{"formula": "ScSCl", "sg": "Pmmn", "case": "two-dimensional (2D) nanosheet, 2 ML", "xc": "GW (G0W0 from r²SCAN)", "computed band gap [eV]": 4.16}
{"formula": "TiRu₂Si", "sg": "Fm-3m", "case": "(110) facet, film 18.9 angstroms in thickness", "measured": "bulk TiRu2Si (Fm-3m): band gap 0.24 eV (polycrystal)", "xc": "HSE06", "computed band gap [eV]": 0.00}
{"formula": "MgY₂Au", "sg": "P4/mmm", "case": "(110) facet, film 5.2 angstroms in thickness", "xc": "HSE06", "computed band gap [eV]": 0.00}
{"formula": "BaCaAu2As2", "sg": "P-3m1", "case": "(11-20) surface, 4.5 Å film", "xc": "HSEsol+SOC", "computed band gap [eV]": 1.11}
{"formula": "AgAl₂Cu₂", "sg": "P4/m", "xc": "LDA", "computed band gap [eV]": 0.00}
{"formula": "Pb₃Sn₂SeTe₄", "sg": "I4/mmm", "case": "(110) facet, film 9.5 angstroms in thickness", "xc": "HISS", "computed band gap [eV]": 0.88}
{"formula": "Mo₃WO₈F₈", "sg": "Imm2", "xc": "HSE06", "computed band gap [eV]": 4.09}
{"formula": "MnAuZn₂", "sg": "I-4m2", "case": "(100) facet, film 6.0 angstroms in thickness", "xc": "PBEsol+DMFT", "computed band gap [eV]": 0.00}
{"formula": "HfTaS2Se2", "sg": "Cm", "xc": "OFR2", "computed band gap [eV]": 0.00}
{"formula": "Ba4AgIn", "sg": "P4/mmm", "case": "(101) surface, 15.9 Å film", "xc": "HSE06", "computed band gap [eV]": 0.00}
{"formula": "Na₃AuO₂", "sg": "P4₂/mnm", "case": "(100) facet, film 9.7 angstroms in thickness", "xc": "r²SCAN+D3(BJ)-ATM", "computed band gap [eV]": 1.76}
{"formula": "Ta₂W₃Mo₄", "sg": "P-3m1", "case": "(11-20) facet, film 4.5 angstroms in thickness", "xc": "SG4", "computed band gap [eV]": 0.00}
{"formula": "ZrGe₂", "sg": "P6₂22", "measured": "ZrGe2 (oC12 (ZrSi2), Cmcm): band gap 0 eV (a metal, no gap)", "xc": "TPSS", "computed band gap [eV]": 0.00}
{"formula": "Zr₂Sn", "sg": "P6₃/mmc", "xc": "HSE06", "computed band gap [eV]": 0.00}
{"formula": "MgMo₂Si₂", "sg": "P4/mbm", "case": "(100) facet, film 9.9 angstroms in thickness", "xc": "HSEsol", "computed band gap [eV]": 0.00}
{"formula": "Mg₂Cu₃Si", "sg": "P6₃/mmc", "xc": "PBEsol", "computed band gap [eV]": 0.00}